Benchmark for rock-salt ScSb (Fm-3m)

Formation energy: calculated: r2SCAN+rVV10 -1.13 eV/atom; BEEF-vdW -0.903 eV/atom; rev-vdW-DF2 -0.994 eV/atom; MACE-MPA-0 (machine-learned potential) -0.939 eV/atom; DFT-PBEsol -0.99 eV/atom; PET-MAD-S 1.6 (machine-learned potential) -1.128 eV/atom; the RPA on formation and cohesion (on PBEsol's orbitals) -1.05 eV/atom; PET-OMat-S (machine-learned potential) -0.932 eV/atom; the RPA on formation and cohesion (on r2SCAN's orbitals) -1.05 eV/atom; revPBE -0.938 eV/atom; RPA@r2SCAN -1.053 eV/atom; DFT-r2SCAN -1.121 eV/atom; DFT-PBE -0.949 eV/atom; DFT (LDA) -1.033 eV/atom | experiment: -224 kJ/mol, or -1.161 eV/atom (formation enthalpy, 298 K, direct synthesis calorimetry)
Cohesive energy: calculated: the RPA on formation and cohesion (on PBEsol's orbitals) 4.21 eV/atom; the RPA on formation and cohesion (on PBE's orbitals) 4.23 eV/atom; DFT-PBE 4.35 eV/atom; the RPA on formation and cohesion (on r2SCAN's orbitals) 4.39 eV/atom; DFT-r2SCAN 4.41 eV/atom; r2SCAN+rVV10 4.64 eV/atom | experiment: 774 kJ/mol, or 4.01 eV per atom (heats of formation)
Volume: calculated: DFT-PBEsol 24.44 Å³/atom; DFT-PBE 25.51 Å³/atom; MS1 25.42 Å³/atom; BEEF-vdW 25.89 Å³/atom; DFT-HSE06 25.23 Å³/atom; DFT-r2SCAN 25.44 Å³/atom; revTPSS 24.9 Å³/atom; PET-MAD-S 1.6 (machine-learned potential) 25.6 Å³/atom; optB86b-vdW 24.99 Å³/atom; r2SCAN+rVV10 25.15 Å³/atom; DFT (LDA) 23.65 Å³/atom; PET-OMat-S (machine-learned potential) 25.59 Å³/atom; MACE-MPA-0 (machine-learned potential) 25.56 Å³/atom; revPBE 25.93 Å³/atom | experiment: 25.05 Å³/atom (diffraction)